First-principles data

[PBE0@PBE] ordered In0.5Al0.5P (P3m1, #156): theoretical bandgap energy = 2.81 eV; vs experiment: In0.5Al0.5P (zincblende random alloy, F-43m): smallest direct gap = 2.6 eV (film, low-temperature optical absorption)
[DFT-r2SCAN] cubic Li3Sb, at 1.5 GPa: theoretical bandgap energy = 1.17 eV; vs experiment: Li3Sb (β, Fm-3m) at ambient pressure: band gap = 1.25 eV
[HSE06@PBE] ZnTe, at 4.5 GPa: theoretical bandgap energy = 2.63 eV; vs experiment: ZnTe (zincblende, F-43m) at ambient pressure: band gap = 2.28 eV (300 K)
[DFT-HSE06] InAl2N3 (P3m1): theoretical bandgap energy = 2.33 eV
[HSE06@PBE] 6H-SiC (P63mc, #186), (11-20)-plane biaxial strain: +2.4%, cell clamped out of plane: theoretical bandgap energy = 2.77 eV; vs experiment: unstrained SiC (6H, P63mc): band gap = 3.0 eV (UV-Vis-NIR transmission)
[GW (G0W0@PBE)] GaP: theoretical bandgap energy = 2.15 eV; vs experiment: band gap = 2.24 eV (p-type)
[PBEsol+D3(BJ)] Sr3MgO4 (Pm-3m, #221): theoretical bandgap energy = 2.15 eV
[GW (G0W0@PBE)] ordered Ga0.5Al0.5N (R3m, #160): theoretical bandgap energy = 4.06 eV
[DFT-r2SCAN] TiWN (P3m1, #156), constrained to the TiWC lattice: theoretical bandgap energy = 0.00 eV
[GW (G0W0@PBEsol)] O3-NaRhO2 (R-3m), -4.5% biaxial strain in the (0001) plane: theoretical bandgap energy = 2.68 eV; vs experiment: unstrained NaRhO2 (R-3m): band gap = 1.8 eV (298 K, UV-vis diffuse reflectance)
[r²SCAN+rVV10] NiAs-type RhTe: theoretical bandgap energy = 0.00 eV
[DFT-PBEsol] Ta2NbCN2 (P3m1, #156): theoretical bandgap energy = 0.00 eV